According to HSE06@PBE, the (11-20) surface of mercury zinc sulfide (HgZn3S4) (P3m1, no. 156) (d_slab = 3.9 Å) has a calculated band gap of 3.61 eV. At the revTPSS level, the (110) surface of zinc-blende InN (d_slab = 7.1 Å) (remark: doubtful: it includes the strain energy of another functional's geometry) shows a surface energy of 1.34 J m-2. At the GGA-PBEsol level, a neutral manganese vacancy (V_{Mn}) in manganese indium oxide (MnIn2O4) (Fd-3m, no. 227) (28-atom supercell, referenced to the pure elements) (remark: doubtful) shows an E_f of 3.56 eV. According to GGA-PBEsol, Bi substituting for Ge (site 2 of 2) in HfZrGe2O8 (I-4) (1 in 4) (remark: doubtful: the moment doesn't fit the electron count, so bands are partly filled on this k-mesh) has a net magnetic moment of the simulation cell (spin only) of 0.815 μ_B and a highest spin magnetic moment among all atomic sites of 0.132 μ_B. At the RPBE level, the (111) surface of fluorite-type CoSi2 (Fm-3m) (15.3 Å film) (remark: doubtful: it includes the strain energy of another functional's geometry) shows a surface energy of 1.29 J m-2. According to optB88-vdW, a sheet of Sn2ScBiSb2Te8 has an E_form of -0.37 eV per atom. At the HSE06@PBE level, a neutral Se interstitial in Be4TeSe3 (P-43m) (32-atom cell) shows a calculated widest band gap in the vicinity of the Fermi level of 2.789 eV and a calculated occupied-unoccupied gap of 2.789 eV. At the PET-OMat-S (machine-learned potential) level, the (11-20) surface of barium tin fluoride (BaSnF6) (R-3, no. 148) (d_slab = 7.6 Å) shows a surface energy of 0.16 J m-2. At the MACE-MPA-0 (machine-learned potential) level, neutral gallium on the boron site (Ga_{B}) in GaBS2 (P-6m2, no. 187) (32-atom supercell, referenced to the pure elements) (remark: doubtful: it includes the strain energy of another functional's geometry) shows an E_f of 0.10 eV. According to MACE-MPA-0 (machine-learned potential), phosphorus substituting for germanium (P_{Ge}) in Si4Ge3C (P-43m, no. 215) (1 in every 12 substituted) has a ΔE_sub of -0.77 eV. At the rev-vdW-DF2 level, a nanosheet of MoSeTe (P-3m1, no. 164) (2 ML) shows a valence band maximum below the vacuum level of 4.42 eV. According to GGA-PBEsol, a neutral carbon vacancy (V_{C}) (site 2 of 3) in Ge2PbC3 (P3m1, no. 156) (24-atom supercell, referenced to the pure elements) has an E_f of -2.46 eV. According to MACE-MPA-0 (machine-learned potential), neutral selenium on the sulfur site (Se_{S}) (site 3 of 7) in Ta2W2S7Se (P3m1, no. 156) (36-atom supercell, referenced to the pure elements) (remark: doubtful: it includes the strain energy of another functional's geometry) has an E_f of 0.39 eV. At the GGA-PBEsol level, delta-TiN shows an E_form of -1.96 eV per atom. Experiment gives it a formation enthalpy of -337.86 kJ/mol, or -1.7508 eV/atom (298 K). According to PBE+D3(BJ), TiSeTe (R3m, no. 160) has a unit cell dimension a of 3.553 angstrom, a length of lattice vector c of 19.56 angstrom, a density of 5.929 g/cm3, a mean distance to the closest neighbouring atom of 2.626 angstrom and an average interlayer spacing of 6.520 angstrom. As measured, TiSeTe (CdI2 type, P-3m1) has a density of 5.79 g/cm³ (X-ray diffraction). At the GGA-PBEsol level, Bi2O2Te (C2/m, no. 12) shows an atomic volume of 19.9 Å³/atom. According to rSCAN, a (110) slab of aluminum arsenide (AlAs) (approximately 12 Å thick, with P on the outermost As sites) has a valence band maximum below the vacuum level of 5.69 eV. According to PBE+D3(BJ), a nanosheet of tantalum selenide (TaSe2) (P63/mmc, no. 194) (3 ML) has a cleavage energy Ecl of 0.57 J m-2. According to LDA, the (11-20) surface of strontium aluminum tin hydride (SrAlSnH) (P3m1, no. 156) (d_slab = 8.9 Å) has a valence band maximum below the vacuum level of 4.12 eV. According to GGA-PBE, face-centered cubic Pd has an atomic volume of 15.3 Å³/atom. Experimentally, it has a volume of 14.71 Å³/atom (diffraction). At the PBE+D3(BJ) level, TaNbW2S4Se4 (P-6m2, no. 187) shows an elastic stiffness constant C33 of 70.81 GPa, an elastic stiffness constant C44 of 15.27 GPa and a largest normal-mode wavenumber at the simulation cell's Brillouin-zone center of 400.9 cm^-1. According to PBE+D3(BJ), a sheet of GeSSe (P3m1) (1 layer) has a cleavage energy Ecl of 0.37 J m-2. At the GGA-PBEsol level, the (100) surface of MnP-type WP (Pnma) (11.4 Å film) shows an electron work function of 4.99 eV. At the r²SCAN level, the (11-20) surface of Ag-Co-Ni-Al compound AgCoNiAl3 (P3m1, no. 156) (d_slab = 8.4 Å) shows an electron work function of 4.76 eV. At the GGA-PBE level, zinc-blende GaSb shows an atomic volume of 30.0 Å³/atom. According to PBE+D3(BJ), phosphorus substituting for sulfur (P_{S}) (site 5 of 5) in Sn4S7Se (Pm, no. 6) (7.14% P-doped) (remark: doubtful: the moment doesn't fit the electron count, so bands are partly filled on this k-mesh) has a net magnetic moment of the simulation cell (spin only) of 0.624 μ_B and a highest spin magnetic moment among all atomic sites of 0.136 μ_B. According to PET-OMat-S (machine-learned potential), the (010) surface of iron nickel boride (FeNiB2) (Pmn21, no. 31) (d_slab = 15.3 Å) has a surface energy of 2.10 J m-2. At the GGA-PBEsol level, a (11-20) slab of tantalum carbide (TaC) (~8 Å thick) (remark: doubtful) shows a density of states N(E) averaged over approximately EF ± 0.2 eV of 0.364 states/eV per atom. At the PBE+D3(BJ) level, a sheet of TiSn3Se8 (P2/m) (2 layers) shows a mean distance to the closest neighbouring atom of 2.625 angstrom, a thickness between the outermost atoms of 9.302 angstrom and an average interlayer spacing of 5.983 angstrom. According to r²SCAN, ZnSnAsP (Cc, no. 9) has an atomic volume of 23.9 Å³/atom. According to optB88-vdW, WNbS2Te2 (P3m1, no. 156) has a calculated band gap of 0.00 eV. According to LDA, neutral hydrogen in an interstitial position (H_{i}) in zinc tin nitride (ZnSnN2) (R3m, no. 160) (28-atom supercell, referenced to the pure elements) (remark: doubtful: it includes the strain energy of another functional's geometry) has an E_f of -0.66 eV.